Calculated properties

SeO2 (P212121) by r2SCAN+rVV10 -> atomic volume 14.4 Å³/atom; vs measured: SeO2 (P42/mbc): volume 14.75 Å³/atom (286 K, diffraction)
Cu22Yb6Zn (Immm) by r²SCAN -> shear modulus G 38 GPa, Young's modulus E 101 GPa
Hf5N8Th(100) (P4332) by r²SCAN -> ionisation energy 4.17 eV
Co5Ni10O16 (R-3m) by r2SCAN+U -> E_f -1.21 eV/atom
O9Si4Sr (C2) by r²SCAN -> calculated density 2.86 g/cc, cohesive energy Ec 6.36 eV/atom
L10 AuPd by r²SCAN -> calculated energy gap 0.00 eV
Cs2I2Nb40Sb11Te4 (Imm2) by r2SCAN+rVV10 -> calculated density 7.90 g/cc, signed distance to the hull of all other phases (positive above) 40 meV/atom, cohesive energy Ec 5.80 eV/atom, DOS at the Fermi level 0.41 per eV per atom
Sm3NiAlO7 (P63) by r²SCAN (remark: 4f moments left out; the magnetic order is undecided) -> largest local moment 1.56 μ_B, magnetic polarization J 0.15 T, energy gain of the FM state over the most stable alternative spin configuration 0.0 meV per magnetic atom
HgSb2F12 (R-3) by r2SCAN+rVV10 -> E_f -2.33 eV/atom
C5Ta5W2 (P4/nmm) by r²SCAN -> atomic volume 12.0 Å³/atom
CeNiGa (Pnma) by r²SCAN -> E_f -0.58 eV/atom
Ba2Fe4Nd2O11 (Cmmm) by r2SCAN+U -> degree of elongation of the equilibrium particle shape 1.04, particle flatness (Wulff model) 1.02, dominant facet family's share of the equilibrium crystal shape (ECS) area 30 %, weighted surface energy γ̄ (Wulff shape) 1.16 J/m2, formation energy of a 5-nanometer particle -2.485 eV/atom, sphericity (Wulff construction) 0.92
CuBe3AlO5 (P3m1) by TASK -> calculated direct–fundamental bandgap difference (TASK) 0.00 eV
CuNb7O21ScTc (P1) by r²SCAN -> atomic volume 11.1 Å³/atom
Pt12Si5 (P4/n) by r²SCAN -> magnetic moment 0.00 μB per atom
BeNiTa (P4/nmm) by r²SCAN -> atomic volume 12.2 Å³/atom